## PdIn2GeS4 in P1
r2SCAN results
shear modulus G: 28 GPa
elastic modulus: 73 GPa

## In3S4 in Fd-3m, #227, spin-orbit: if heavy
isotropic Eliashberg theory in r2SCAN results
isotropic Migdal–Eliashberg critical temperature: 12.4 K

## Ni2TeS3 in P21
r2SCAN+rVV10 results
direction-averaged CLTE at 300 K (full QHA with r2SCAN): 12.0 10⁻⁶/K
proportion of the positive part of the thermal expansion coefficient α at 300 K cancelled by phonons with Grüneisen parameter γ < 0, from r2SCAN with van der Waals corrections: 1 %

## BeCu2GeS4 in I-42m, #121
AMSET without the carriers' screening of phonons (r2SCAN's bands fitted to HSE06's, with spin-orbit coupling) results
p-type carrier mobility at 900 K computed with AMSET: 16 cm²/Vs
p-type PF_max (AMSET, 900 K): 22.8 μW/(cm K²)
p-type Seebeck coefficient S (10¹⁹ cm⁻³, 900 K, AMSET): 495 uV/K
p-type zT_max at 900 K for an assumed κ_lat: 1.13
hole mobility μ_h at 900 K along the second-highest-mobility axis (AMSET): 15 cm²/Vs
hole POP scattering rate at 900 K (undoped crystal): 115.4 per ps

## AlAuGeTe4 in I-4, #82, temperature: 300
derived from AMSET without the carriers' screening of phonons (r2SCAN's bands fitted to HSE06's, with spin-orbit coupling), and from the phonons' Boltzmann equation (r2SCAN+rVV10) results
peak p-type ZT at 600 K with the lattice thermal conductivity scaled from 300 K: 0.78

## Ca2GeSe4 in Pnma
r2SCAN results
shear modulus G: 16 GPa
elastic modulus: 41 GPa

## Al4Ir in C2/m, #12
r2SCAN results
Fermi velocity (RMS average): 7.67 10⁵ m/s
Drude plasma frequency for E ∥ a: 2.92 eV
plasma frequency ω_p along b: 6.10 eV
c-axis plasma frequency: 3.65 eV

## AsBrGaH in P3m1, #156
r2SCAN with independent particles and HSE06's gap, where absorption reaches 1 per μm results
optical absorption edge taken at α = 1 μm⁻¹: 1.99 eV

## lead(IV) sulfide in P2, #3, temperature: 300, bands: hse06, carriers: holes, doping: 19
perturbation theory (r2SCAN) results
clamped-ion permittivity ε_∞ used for AMSET transport calculations: 10.4

## PaC in Fm-3m, (100) surface
r2SCAN results
surface energy γ: 1.40 J/m2

## AcCd2 in Imma
r2SCAN results
shear modulus G: 17 GPa
elastic modulus: 45 GPa

## Au4Sn in R-3m, #166
r2SCAN+rVV10 results
calculated density: 14.99 g/cm^3
E_coh: 3.69 eV per atom
DOS(E_F): 0.34 per eV per atom

## ilmenite-type manganese metagermanate
r2SCAN+U results
V/N: 10.5 A^3/atom
lab value: MnGeO3 (Pbca): volume 12.20 Å³/atom (diffraction)

## SbSr8Ti in P4/nmm, #129, wavelength: 555, thickness: 10
r2SCAN, from the optical spectrum results
intraband plasma frequency: 2.34 eV

## SrLa2B15H2 in I4/mmm
r2SCAN results
bulk modulus K: 127 GPa

## LiTa3O8 in C2/c, (110) surface
r2SCAN results
ionization energy: 8.95 eV

## SrSi(BO3)2 in R-3
r2SCAN results
remark: without LO-TO splitting
highest phonon wavenumber at q = 0 (without LO–TO splitting): 1269 cm⁻¹

## Ag2CdGeTe4 in I-4
r2SCAN results
calculated density: 5.85 g/cm^3
E_hull (compound itself excluded from the hull): -5 meV atom⁻¹
E_coh: 2.69 eV per atom

## TcSi in P-6m2
r2SCAN results
calculated density: 7.49 g/cm^3
E_coh: 5.96 eV per atom
DOS(E_F): 0.283 per eV per atom
lab value: TcSi (P213): density 7.848 g/cm³ (X-ray)

## diopside (calcium magnesium metasilicate) in C2/c, #15
r2SCAN results
magnetic moment per atom: 0.00 μ_B/atom

## vanadium(II) fluoride in Pmn2_1, #31
r2SCAN+U results
calculated density: 3.87 g/cm^3
E_hull (compound itself excluded from the hull): 27 meV atom⁻¹
lab value: VF2 (tetragonal, P42/mnm): density 3960 kg/m³

## AsCF7O in Cm, #8
BSE on r2SCAN results
C K-edge XLD: 29.30 Mb
BSE core-exciton binding energy of the first C K-edge peak: 7.8 eV

## SSe2Zr in P2_1/m, #11
vdW-DF-cx results
magnetic moment per atom: 0.00 μ_B/atom

## CaHgSi in F-43m
HSE06 results
calculated direct band gap: 0.36 eV

## ordered BaSn2Te2.5Se0.5 in P-3m1, #164
r2SCAN+rVV10 results
shear modulus G: 26 GPa
elastic modulus: 65 GPa

## Na2NiO4Pb in P4_122, #91, temperature: 300
Boltzmann equation in r2SCAN+U results
remark: without scattering by spins
r2SCAN+U direction-averaged lattice thermal conductivity κ_L at 300 K: 4.79 W/m-K
lowest directional κ_L at 300 K (r2SCAN+U, phonon BTE): 4.39 W/m-K
lattice thermal conductivity anisotropy κ_max/κ_min at 300 K (r2SCAN+U, BTE): 1.27

## Ca2NbO6Ti in P2_1/c, #14
r2SCAN+rVV10 results
remark: the magnetic order is undecided
magnetic moment per atom: 0.00 μ_B/atom

## yttrium titanium tantalate in P312, #149
r2SCANh results
magnetic moment per atom: 0.00 μ_B/atom

## Fe4Ni3 in P-1, #2, (012) face
r2SCAN results
surface energy γ: 2.45 J/m2

## GaK2NaSb2 in Ibam, #72
r2SCAN+rVV10 results
magnetic moment per atom: 0.00 μ_B/atom

## CaLi2N in P3m1, #156
r2SCAN results
shear modulus G: 14 GPa
elastic modulus: 37 GPa

## CaRh2O4 in Pnma
HSE06 results
calculated E_gap: 2.75 eV